crystal	symmetry	case	experiment	functional	result
rutile PtO₂	P4₂/mnm, #136	-	PtO2 (P-3m1): band gap = 1.8 eV (nanostructure, quoted from Jin et al.)	r²SCAN	theoretical VBM–CBM gap 0.00 eV
CdGa6As4Se4	P-42m	-	-	r²SCAN, static, by perturbation theory	static Kurtz–Perry effective NLO coefficient dKP 42.34 pm/V; maximum co-polarised NLO coefficient d in the static limit 57.85 pm/V
Sn4Se3S	Pm	temperature: 600, bands: hse06, carriers: holes, doping: 19	-	strained cells' stresses (r²SCAN+rVV10)	longitudinal elastic constant cl (input to AMSET) 58 GPa
SiS₂	P-4m2, #115	(001)-oriented surface	-	r²SCAN+rVV10	IP 5.87 eV
AgCu₄CdSn₂Te₄Se₄	P-42m, #111	-	-	PBEsol	crystal density 6.10 g/cm³; signed distance to the hull of all other phases (positive above) 48 meV/atom; density of states at the Fermi energy 0.31 per eV per atom
ScCoB₄	Cmmm, #65	-	-	r²SCAN	shear modulus 189 GPa; elastic modulus 448 GPa
LaAl₂N₃	Cmc2₁, #36	-	-	r²SCAN	maximum thickness-extensional electromechanical coupling k_t² 3.2 %; highest longitudinal piezoelectric charge constant 7.2 pC/N; e33,max 1.21 C/m²; largest thin-film transverse piezoelectric coefficient e31,f 1.27 C/m²; piezoelectric voltage coefficient g33 along the direction of its maximum 38.8 mV m/N; highest thin-film figure of merit for energy harvesting (e31,f²/ε) 9.2 GPa
Rh2O3(II)-type In₂O₃	-	(001)-oriented surface	-	r²SCAN	surface formation energy 1.48 J m⁻²
ordered Zn₂Ge₀.₅Si₀.₅S₂	R3m, #160	-	-	r²SCAN	crystal density 4.05 g/cm³; signed distance to the hull of all other phases (positive above) 79 meV/atom; E_coh 3.33 eV/atom
BeGeAs2	I-42d	temperature: 300, grain: 20	-	Boltzmann equation in r²SCAN+rVV10	average lattice thermal conductivity at 300 K from the Boltzmann transport equation with r2SCAN 46.99 W/(m·K); lowest principal lattice thermal conductivity at 300 K from the phonon Boltzmann equation with r2SCAN force constants 45.87 W/(m·K); ratio of maximum to minimum directional lattice thermal conductivity at 300 K from the Boltzmann transport equation with the r2SCAN functional 1.04; mean fractional phonon linewidth at T = 300 K from r²SCAN Boltzmann transport calculations 0.25 %; off-diagonal fraction κOD/κL at 300 K (BTE, r2SCAN) 0.29 %; direction-averaged lattice thermal conductivity κL for 20 nm grains at 300 K from dispersion-corrected r2SCAN 5.77 W/(m·K)
4H-Ge	-	(11-24)-oriented surface	Ge (Fd-3m): surface energy = 1.06 J/m² ({111} implied)	r²SCAN	surface formation energy 1.13 J m⁻²
Co3RhO6	R3	-	-	DD-r²SCANH with spin-orbit coupling	Eg^dir − Eg (DD-r2SCANH) 0.09 eV